DFT results

crystal  symmetry  system  functional  remark  result  measured
AgLi2LaP2  P-3m1  +3% uniaxial strain along [0001]  DFT (LDA)  -  energy relative to the unstrained cell 5.838 meV/atom; uniaxial stress, positive in tension 3.743 GPa  -
Ta2SiC  Imm2  on the lattice of W2SiC  DFT-HSE06  without LO-TO splitting  top optical phonon 576 cm-1  -
Ba$_{2}$AgCuAl$_{6}$ intermetallic  R-3m  -  DFT-r2SCAN  -  density of states within about 0.2 eV of the Fermi level 0.319 states/eV per atom  -
Be$_{4}$Mg$_{3}$Se$_{2}$Te$_{5}$  R3m  -  DFT-HSE06  doubtful  mean electron mass 0.25 m_e  -
CdZn$_{3}$Te$_{4}$ (cadmium zinc telluride)  R3m  +4.5% uniaxial strain along [11-20]  DFT-PBEsol  -  energy relative to the unstrained cell 9.597 meV/atom; uniaxial stress, positive in tension 2.283 GPa  -
Ba$_{3}$SrPb$_{2}$S$_{8}$ (barium strontium lead sulfide)  C2  -  DFT-PBEsol  -  lowest optical phonon at the zone centre (negative if imaginary) 46.69 cm⁻¹; mean electronic relative permittivity 6.682; long-wavelength refractive index (mean over directions) 2.585  -
LaNiCuSi  P-6m2  -  DFT-r2SCAN  -  resistivity from phonons at 300 K (in the basal plane) 37.30 μΩ cm; electron-phonon coupling constant λ 0.902; electrons' mean free path at 300 K 3.412 nm  -
Li2HfO3  C2/m  -  DFT-HSE06  -  energy of formation -2.93 eV/atom  Li2HfO3 (monoclinic, C2/c): formation enthalpy -1774 kJ/mol (298 K)
Pb$_{3}$Sn$_{2}$Se$_{2}$Te$_{3}$  Imm2  -  DFT-r2SCAN  -  lowest optical phonon at the zone centre (negative if imaginary) -83.94 cm⁻¹  -
In$_{2}$Ga$_{2}$BAs$_{5}$  I-4m2  +1.5% uniaxial strain along [110]  PET-OMAD-S (machine-learned potential)  -  energy relative to the unstrained cell 0.981 meV/atom; uniaxial stress, positive in tension 0.936 GPa  -
AgF  P63/mmc  -1.2% biaxial strain in the (0001) plane  DFT-HSE06  doubtful: it relaxed to a cell whose proportions differ from the given one's by over 8%  volume 15.0 Å³/atom  unstrained AgF (Fm-3m): volume 14.89 Å³/atom (diffraction)
CsLiPdO$_{2}$ (cesium lithium palladium oxide)  C2/m  -  DFT-HSE06  -  calculated smallest direct gap 2.431 eV; hole mass (harmonic mean over directions) 2.299 m_e  -
Ta$_{5}$Rh intermetallic  P4/mmm  -  DFT-HSE06  -  density of states within about 0.4 eV of the Fermi level 0.645 states/eV per atom  -
InGaAl2Sb4  #115  at 3 GPa  DFT-r2SCAN  -  lattice constant a 4.354 Å; lattice constant c 12.31 Å; density 5.163 g/cm³; mean distance to the nearest neighbour 2.649 Å; shortest distance from Ga to its first shell of neighbours 2.634 Å; longest distance from Ga to its first shell of neighbours 2.634 Å  -
BaSrPt$_{2}$Ga$_{2}$Sn$_{4}$  Amm2  -  rMS-RPBEl  doubtful: it includes the strain energy of another functional's geometry  energy of formation -0.71 eV/atom  -
Cd$_{2}$ZnO$_{3}$ (cadmium zinc oxide)  Cc  -  DFT-HSE06  -  volume 14.7 Å³/atom  -
GeSiC2  P-4m2  at 2.5 GPa  r2SCAN0  -  calculated smallest direct gap 3.599 eV  -
KNaSe (potassium sodium selenide)  P4/nmm  -  DFT (LDA)  -  calculated band gap 2.08 eV  -
Sr$_{3}$Zn intermetallic  P4/mmm  -  DFT-r2SCAN  -  density of states within about 0.4 eV of the Fermi level 0.960 states/eV per atom  -
Ta2V3Ni  R-3m  -  DFT-r2SCAN  -  volume 14.3 Å³/atom  -
Sc$_{2}$AlN$_{3}$ (scandium aluminum nitride)  P-3m1  +0.8% biaxial strain in the (0001) plane  DFT-r2SCAN  -  lowest optical phonon at the zone centre (negative if imaginary) 183.3 cm⁻¹; mean lattice thermal conductivity at 300 K 18.19 W/(m K); lattice thermal conductivity across the c axis at 300 K 17.83 W/(m K); lattice thermal conductivity along the c axis at 300 K 18.90 W/(m K); mean lattice thermal conductivity at 300 K with a single isotope of each element 18.19 W/(m K)  -
LiCuC$_{2}$ (lithium copper carbide)  P4/mmm  -  SevenNet-l3i5 (machine-learned potential)  -  elastic constant C44 2.05 GPa; Poisson's ratio (Hill average) 0.310  -
SrSnPbTe3  Imm2  on the lattice of CaSnPbTe3  DFT-HSE06  -  calculated smallest direct gap 1.366 eV  -
K$_{3}$CuAg$_{2}$C$_{6}$ (potassium copper silver carbide)  C2/m  -  DFT-PBEsol  doubtful: it relaxed to a cell whose proportions differ from the given one's by over 8%  bulk modulus 34 GPa  -
rock-salt BaO  Fm-3m  -1% biaxial strain in the (001) plane  DFT-r2SCAN  doubtful: two programs disagree under PBEsol; without LO-TO splitting  top optical phonon 128 cm-1  unstrained BaO (Fm-3m): highest zone-centre phonon 146 cm⁻¹ (infrared TO mode)
LiIr2Ge2  I4/mmm  -  DFT-r2SCAN  -  density of states within about 0.2 eV of the Fermi level 0.396 states/eV per atom; shear modulus (Hill average) 31.68 GPa; Young's modulus (Hill average) 87.82 GPa; elastic constant C11 205.6 GPa; elastic constant C12 100.6 GPa; elastic constant C13 87.98 GPa  -
Hf$_{2}$TiRh intermetallic  P4/mmm  on the lattice of Hf2ZrRh  rSCAN  doubtful  mean Fermi velocity 2.604 10⁵ m/s  -
Sn$_{2}$Hg$_{3}$Se$_{2}$Te$_{3}$  R3m  -  PET-OMat-S (machine-learned potential)  -  energy of formation -0.15 eV/atom  -
TbCuP2  I-4m2  -  DFT-r2SCAN  -  density of states within about 0.2 eV of the Fermi level 0.806 states/eV per atom; mean Fermi velocity 1.748 10⁵ m/s; spin polarisation near the Fermi level -71.06 %; largest spin moment on one atom 5.795 μB  -
hafnium diselenide  R-3m  at 4 GPa  DFT (LDA)  -  volume 22.0 Å³/atom  -
Mg$_{2}$SeTe  I-42d  -1.2% biaxial strain in the (001) plane  DFT-r2SCAN  -  strain normal to the (001) plane 1.583 %  -
SrAg$_{2}$Al$_{2}$ intermetallic  I4/mmm  -  LDA (VWN)  -  density of states within about 0.2 eV of the Fermi level 0.494 states/eV per atom  -